SCAN gives bcc Sb an average volume per atom of 26 Å³ per atom. As measured, Sb (R-3m) has a volume of 30.20 Å³/atom (diffraction). SevenNet-0 (machine-learned potential) gives NaLaTi2O6 in P4/mmm (-1.2% uniaxial strain along [010]) an average volume per atom of 12 Å³ per atom. MACE-MPA-0 (machine-learned potential) predicts that BaZrO<sub>3</sub> in P6<sub>3</sub>/mmc has an average volume per atom of 18 Å³ per atom. Measurements on BaZrO3 (Pm-3m) find a volume of 14.73 Å³/atom (diffraction). PBE+D3 gives PbSn2 in P2 an average volume per atom of 30 Å³ per atom. PBE predicts that β-Sn in I41/amd has an average volume per atom of 28 Å³ per atom. As measured, it has a volume of 27.06 Å³/atom (298 K, diffraction). rev-vdW-DF2 gives TaCrTe4 in P-6m2, no. 187 (remark: doubtful: the cells may be in different spin or electronic states, so their differences needn't come from the stated change) an average volume per atom of 26 Å³ per atom. r2SCAN+rVV10 gives TaP in P6<sub>3</sub>/mmc (pressurized to 7.5 GPa) an average volume per atom of 15 Å³ per atom. MACE-MPA-0 (machine-learned potential) gives In<sub>3</sub>Ga<sub>2</sub>AlSb<sub>6</sub> in P3m1 (P3m1-ordered, unlike-pair fraction 0%) an average volume per atom of 33 Å³ per atom. PET-OMAD-S (machine-learned potential) gives Ni<sub>5</sub>Ga<sub>3</sub> in Cmmm ([001] axis strained uniaxially by -1%) an average volume per atom of 11 Å³ per atom. In experiments on unstrained Ni5Ga3 (Cmmm), the volume is 11.92 Å³/atom (diffraction). PBE+D2 predicts that tausonite (SrTiO<sub>3</sub>) has an average volume per atom of 12 Å³ per atom. Experiment gives it a volume of 11.85 Å³/atom (diffraction). PBEsol predicts that Sc4InAl2GaN8 in P2/m (+2% uniaxial strain along [010]) has an average volume per atom of 11 Å³ per atom. r2SCAN predicts that YSc4N5 in R-3m has an average volume per atom of 12 Å³ per atom. PBE+D3(BJ) predicts that Hg<sub>2</sub>PI in R3m has an average volume per atom of 32 Å³ per atom. PET-OMat-S (machine-learned potential) predicts that MnFeCo<sub>3</sub>Ni<sub>3</sub> in P-4m2 (+1.2% (001) biaxial strain) has an average volume per atom of 11 Å³ per atom. PBEsol gives spinel Si<sub>3</sub>N<sub>4</sub> (-0.8% (001) biaxial strain) an average volume per atom of 8 Å³ per atom. Measurements on unstrained Si3N4 (P63/m) find a volume of 10.42 Å³/atom (diffraction). vdW-DF-cx predicts that BN in P-6m2 (at 2 GPa) has an average volume per atom of 8 Å³ per atom. In experiments on BN (F-43m) at ambient pressure, the volume is 5.91 Å³/atom (diffraction). PBE+U gives ordered Ba<sub>0.8</sub>Ca<sub>0.2</sub>VO<sub>3</sub> in P4/m an average volume per atom of 13 Å³ per atom. EAM (force field) predicts that PtAg<sub>3</sub> in Pm-3m has an average volume per atom of 16 Å³ per atom. LDA gives Os<sub>2</sub>P<sub>2</sub>NCl in Pc ([010] axis strained uniaxially by -1.5%) an average volume per atom of 14 Å³ per atom. PET-OMAD-S (machine-learned potential) predicts that Zr<sub>2</sub>NbO<sub>6</sub> in P-3m1 (+2% (0001) biaxial strain) has an average volume per atom of 11 Å³ per atom. LDA predicts that LaYO<sub>3</sub> in R-3c (pressurized to 2 GPa) has an average volume per atom of 15 Å³ per atom. PBEsol predicts that Fe<sub>2</sub>CoPd in P4mm has an average volume per atom of 12 Å³ per atom. r2SCAN gives SiO<sub>2</sub> in I4/mmm an average volume per atom of 17 Å³ per atom. In experiments on SiO2 (P3121), the volume is 12.58 Å³/atom (diffraction). MACE-MPA-0+D3(BJ) (machine-learned potential) gives LaYAl2O6 in P4/mmm (at 4.5 GPa) an average volume per atom of 10 Å³ per atom. r2SCAN predicts that Ga<sub>4</sub>As<sub>3</sub>N in P-43m has an average volume per atom of 19 Å³ per atom. PET-OMat-S (machine-learned potential) gives Nb<sub>3</sub>ZrC<sub>2</sub> in Cm an average volume per atom of 15 Å³ per atom. GFN1-xTB (tight binding) gives W<sub>3</sub>SnSe<sub>8</sub> in Pmm2 an average volume per atom of 19 Å³ per atom. PET-OMat-S (machine-learned potential) gives HfWAlC in P-6m2 (pressurized to 2 GPa) an average volume per atom of 15 Å³ per atom. MACE-MPA-0 (machine-learned potential) gives TaRuRhCo in Pmmm (pressurized to 7.5 GPa) an average volume per atom of 14 Å³ per atom. PBE predicts that Mg2ScV in Pmmm (spins alternating (001) planes) has an average volume per atom of 21 Å³ per atom. PBEsol predicts that auricupride (AuCu<sub>3</sub>) (-1.6% (001) biaxial strain) has an average volume per atom of 13 Å³ per atom. Measurements on unstrained AuCu3 (Pm-3m) find a volume of 13.08 Å³/atom (diffraction). CHGNet 0.3.0 (machine-learned potential) predicts that FePdCo<sub>2</sub> in I4/mmm (-2.4% (001) biaxial strain) has an average volume per atom of 12 Å³ per atom.